Computed values

At the PBE level, RuRh [R-3m, No. 166] shows a DOS within ~0.2 eV of E_F of 1.066 states/eV per atom and a Fermi velocity averaged over the Fermi surface of 5.916 10⁵ m/s.

According to HSE06@PBE, an atomically thin sheet of Sn₄Se₅S₃ [Cm, No. 8] (1L) (remark: doubtful) has an ionization potential of 6.61 eV.

According to PBE, Ga substituting for Al (site 4 of 5) in WMoAl10 [P312] (1 in 30) has a substitution energy E_sub of 0.38 eV.

At the PET-OMat-S (machine-learned potential) level, a Ga₂AlAs₃(11-20) slab [P3m1, No. 156] (4.0 Å thin film) shows a surface energy per unit area of 0.49 J/m².

At the PBEsol level, LiFeP [P4/nmm] shows a V/N of 13.1 Å^3/atom.

At the LDA level, Ir3Ge7-type molybdenum antimonide shows a DOS within ~0.4 eV of E_F of 0.840 states/eV per atom.

Experimentally, TiO2 (P42/mnm) has an ionisation energy of 7.57 eV (single crystal, (001) face, UPS work function plus XPS valence-band edge). At the HSE06 level, a baddeleyite titanium dioxide(001) slab (9.9 Å thin film) shows an ionization potential of 8.69 eV.

At the PBE level, a neutral O monovacancy (V_{O}) (site 4 of 5) in Pb₂TiHfO₆ [Pmm2, No. 25] (30-atom cell, chemical potentials of the pure elements) (remark: doubtful: it includes the strain energy of another functional's geometry) shows an E_f of 4.60 eV.

At the HSE06 level, a neutral Ge monovacancy (V_{Ge}) in SiGe [P3m1, No. 156] (supercell size: 36 atoms) shows a highest spin magnetic moment among all atomic sites of 0.000 Bohr magnetons.

According to vdW-DF-C09, ZnSiAsBi [R3m, No. 160] (remark: doubtful: it includes the strain energy of another functional's geometry) has a formation energy of 0.13 eV per atom.

At the PBEsol level, the (100) surface of LaSi2TaO8 [I-4m2] (3.4 Å film) shows a surface energy per unit area of 0.88 J/m².

At the WC level, a HfZrN₂(110) slab [P4/mmm, No. 123] (9.1 Å thin film) (remark: doubtful: it includes the strain energy of another functional's geometry) shows a surface energy per unit area of 1.71 J/m².